First-principles data

Al<sub>3</sub>GeRe<sub>2</sub> [P4mm]
functional: linear response in PBEsol
electron-phonon coupling λ: 0.92

ordered Ba<sub>0.75</sub>Sr<sub>0.25</sub> [Pm-3m]
functional: linear response in PBEsol
electron-phonon coupling λ: 0.48

NaAg2 [Fd-3m]
functional: linear response in PBEsol
electron-phonon coupling λ: 0.18

NaCl-type lanthanum monoselenide
functional: linear response in PBEsol
electron-phonon coupling λ: 0.36
experiment: electron–phonon coupling constant 0.42 (by McMillan's formula, quoted in Table S2 with specific-heat data)

AlCo<sub>2</sub>Si<sub>3</sub> [P-4m2]
functional: linear response in PBEsol
electron-phonon coupling λ: 0.56

RhRuTi<sub>2</sub> [Fm-3m]
functional: linear response in PBEsol
electron-phonon coupling λ: 0.73

D019 MoRh<sub>3</sub>
functional: linear response in PBEsol
electron-phonon coupling λ: 0.42

copper monosulfide [F-43m]
functional: linear response in PBEsol
electron-phonon coupling λ: 0.56

AcH<sub>3</sub>Pd [Pm-3m]
functional: linear response in PBEsol
electron-phonon coupling λ: 0.32

GaGeSr<sub>6</sub> [Amm2]
functional: linear response in PBEsol
electron-phonon coupling λ: 0.38

1T-palladium diselenide [P-3m1]
functional: linear response in PBEsol
electron-phonon coupling λ: 0.41

Th2SnPo [R-3m]
functional: linear response in PBEsol
electron-phonon coupling λ: 0.34